Q: What does MEAM (force field) give for V7Ni [I4/mmm]?
A: The average volume per atom is 13.2 A^3/atom.

Task: estimate the HSEsol result for hcp Fe [P63/mmc] (+3% uniaxial strain along [1-100]).
Answer: average volume per atom 9.5 A^3/atom
Experimentally, unstrained Fe (Im-3m) has a volume of 11.77 Å³/atom (300 K, diffraction).